Computed values

Calculations on In8TeSSe6 in R3m (-3% biaxial strain in the (0001) plane) with PBE+D3(BJ) yield a calculated lowest direct band-gap energy E_dir of 0.864 eV. With GGA-PBE, we obtain for AgKTe in No. 129 (+1% uniaxial strain parallel to [100]) an elastic strain energy of 0.328 meV atom⁻¹ and a σ (uniaxial, tension positive) of 0.349 GPa. With MACE-MPA-0 (machine-learned potential), we obtain for CuCo5 in No. 164 ((0001) biaxial strain, ε = +0.8%) an elastic strain energy of 1.781 meV atom⁻¹ and a half-trace of the in-plane stress tensor (compression negative) of 3.153 GPa. When unstrained IrO2 (P42/mnm) is measured, the volume is 10.68 Å³/atom (diffraction). With optB88-vdW, we obtain for IrO2 in P42/mnm (-4.5% uniaxial strain along [001]) a volume per atom of 11 Å3/atom. Calculations on CuAu-ordered Ga0.5Al0.5As in No. 115 (+2% strain along [001], no Poisson relaxation) with PET-OMat-S (machine-learned potential) (remark: without LO-TO splitting) yield a highest-frequency Γ mode without LO–TO splitting of 352 cm-1. With GGA-PBE, we obtain for Y2MnFeO6 in P4/mmm a formation energy per atom of -2.3 eV atom⁻¹. When ZrAl3 (I4/mmm) is measured, the volume is 17.28 Å³/atom (diffraction). With GGA-PBEsol, we obtain for D023 ZrAl3 in I4/mmm a volume per atom of 17 Å3/atom. Calculations on Sn2Ag3Ni3 in No. 99 ([110]–[001] shear strain: +3%) with vdW-DF-cx yield a density of electronic states g(E) within roughly 0.2 eV on either side of the Fermi level of 0.616 states/eV per atom, an elastic strain energy of 2.328 meV atom⁻¹ and a shearing stress (τ) of 1.610 GPa.